{"compound": "Li2PTaO6", "space_group": "#146", "method": "MACE-MPA-0+D3(BJ) (machine-learned potential)", "incompressibility [GPa]": 96}
{"compound": "MoRhNi2", "space_group": "#156", "method": "SevenNet-0 (machine-learned potential)", "incompressibility [GPa]": 265}
{"compound": "MnNiF4", "space_group": "#65", "method": "PET-OMat-S (machine-learned potential)", "incompressibility [GPa]": 94}
{"compound": "Ti3S5Se", "space_group": "#156", "method": "PBE+D3(BJ)", "incompressibility [GPa]": 45}
{"compound": "β-InSe", "system": "at 2 GPa", "method": "PET-OMat-S+D3(BJ) (machine-learned potential)", "incompressibility [GPa]": 43, "observed": "InSe (3-layer polytype, R3m): bulk modulus = 24 GPa (single crystal, single-crystal X-ray diffraction under pressure)"}
{"compound": "wurtzite AlN", "method": "PBE", "incompressibility [GPa]": 195, "observed": "bulk modulus = 202 GPa (wurtzite)"}
{"compound": "Y2GeMoS8", "space_group": "#119", "method": "PET-OMat-S (machine-learned potential)", "incompressibility [GPa]": 49}
{"compound": "LiRuN", "space_group": "#186", "method": "SevenNet-0 (machine-learned potential)", "incompressibility [GPa]": 46}
{"compound": "Ba2HfNbO6", "space_group": "#123", "method": "PBEsol", "incompressibility [GPa]": 177}
{"compound": "PdAuSn8", "space_group": "#21", "method": "PBEsol", "incompressibility [GPa]": 58}
{"compound": "ordered HgS0.25Se0.75", "space_group": "#8", "method": "Stillinger-Weber (force field)", "incompressibility [GPa]": 55}
{"compound": "vacancy-ordered double perovskite Rb2SnCl6", "method": "SevenNet-0 (machine-learned potential)", "incompressibility [GPa]": 7}